Computed values

Task: estimate the LDA (VWN) result for Ru3NiSi4 (Pm) (-3.6% biaxial strain in the (100) plane).
Answer: density of states within about 0.2 eV of the Fermi energy 0.361 states/eV per atom

Q: What does DFT (PBEsol) give for diniobium carbide (P3̄m1, #164) (at the lattice parameters of Sc₂C)?
A: The density of states within about 0.2 eV of the Fermi energy is 0.891 states/eV per atom, the mean carrier speed at the Fermi energy is 2.282 10⁵ m/s, the elastic stiffness constant C11 is 58.28 GPa, the elastic stiffness constant C12 is -113.0 GPa, the elastic stiffness constant C13 is -109.5 GPa and the elastic stiffness constant C33 is -93.46 GPa.

Q: What does CHGNet 0.3.0 (machine-learned potential) give for monoclinic copper germanium sulfide (under biaxial strain of +2% in the (001) plane)?
A: The mean atomic volume is 19 A^3/atom.

Q: What does MACE-MPA-0 (machine-learned potential) give for MgCoO₂ (P4/mmm, #123)?
A: The mean atomic volume is 11 A^3/atom.

Task: estimate the revTPSS result for Chevrel phase Mo₆CaS₈ (uniaxial strain ε = -1.6% along [0001]).
Answer: computed bandgap 0.0 eV
Experiment gives unstrained Mo6CaS8 (Chevrel phase, R-3) a band gap of 0 eV (a metal, no gap).

Task: estimate the PET-OMAD-S (machine-learned potential) result for W₂Ag (Fmmm, #69) (uniaxial strain ε = +0.75% along [100]).
Answer: total energy per atom referenced to zero strain 0.498 meV/atom and longitudinal stress in uniaxial tension (+) or compression (−) 1.331 GPa

Task: estimate the DFT (LDA) result for ScCN (C2/m, #12) (remark: doubtful: it includes the strain energy of another functional's geometry).
Answer: ΔEf -0.7 eV/atom

Task: estimate the WC result for ordered CdSn₀.₅Si₀.₅N₂ (Pc, #7).
Answer: hole effective mass mh* harmonically averaged over directions 0.417 m_e

Task: estimate the PBE+D3 result for HgZn₅S₄Se₂ (Cm, #8).
Answer: hole effective mass mh* harmonically averaged over directions 0.392 m_e

Q: What does DFT (PBE) give for MoCoB (Pnma, #62) (under biaxial strain of +1% in the (010) plane)?
A: The computed bandgap is 0.0 eV.

Q: What does PET-OMat-S (machine-learned potential) give for InGa2N3 (Cm) (+3% biaxial strain in the (001) plane)?
A: The mean atomic volume is 14 A^3/atom.

Q: What does DFT (PBEsol) give for low quartz (silica) (uniaxial strain ε = -2% along [0001])?
A: The mean atomic volume is 13 A^3/atom.
In the lab, unstrained SiO2 (P3221) shows a volume of 12.56 Å³/atom (298 K, diffraction).